Within GW (G0W0 from PBE), zinc-blende InP (biaxially strained by -4.5% in the (001) plane) is found to have a computed direct band gap of 0.998 eV. In the lab, unstrained InP (cubic (-43m), F-43m) shows a band gap of 1.35 eV.
Within GW (G0W0 from PBE), Mg2SnGeO6 (space group R3) is found to have a computed direct band gap of 5.499 eV.
Within HSE06@PBE, Li4AlGa3O8 (space group P1, #1) (biaxially strained by -1.2% in the (001) plane) is found to have a computed direct band gap of 5.483 eV.
Within revPBE, Ga2PAs (space group Cm, #8) is found to have a computed direct band gap of 0.967 eV. As measured, GaP0.5As0.5 (alloy, F-43m) has a smallest direct gap of 2.04 eV (polycrystal, 1e+17 carriers per cm³, 300 K, electroreflectance).
Within HSE06@PBE, Al4Se3S (space group P3m1, #156) is found to have a computed direct band gap of 3.083 eV.
SiGe (space group Cm, #8) was studied in GGA-PBEsol, where its computed direct band gap equals 0.547 eV.
ScTaO4 (space group P-4m2) (on the lattice of AlTaO4) was studied in r²SCAN, where its computed direct band gap equals 3.516 eV.
pyrite-type CdSe2 (space group Pa-3, #205) (biaxially strained by -1% in the (001) plane) was studied in GGA-PBEsol, where its computed direct band gap equals 0.727 eV.
Si3GeO8 (space group P1, #1) was studied in r²SCAN, where its computed direct band gap equals 5.840 eV.
wurtzite GaP (+1% uniaxial deformation along [11-20]) was studied in GW (G0W0 from PBE), where its computed direct band gap equals 2.048 eV. In experiments on GaP (P63mc), the band gap is 2.19 eV (nanostructure, film, 10 K, photoluminescence excitation).
Within HSEsol, ScCu3Se3 (space group R-3, #148) (pressure: 10 GPa) is found to have a computed direct band gap of 1.780 eV.
SnGeO4 (space group Cmmm, #65) was studied in GW (G0W0 from PBE), where its computed direct band gap equals 2.762 eV.
MgZnO2 (space group Pc, #7) was studied in HSE06@PBE, where its computed direct band gap equals 3.718 eV. In experiments on MgZnO2 (alloy, P63mc), the band gap is 4.5 eV (film).
Cd4SeTe3 (space group R3m, #160) was studied in LDA, where its computed direct band gap equals 0.175 eV.
Within HSE06, HfZrTi2O8 (space group P422, #89) (-4.5% uniaxial deformation along [110]) is found to have a computed direct band gap of 4.503 eV.
Within r2SCANh, ScGaO3 (space group Pnma, #62) (-0.75% uniaxial deformation along [001]) is found to have a computed direct band gap of 5.713 eV.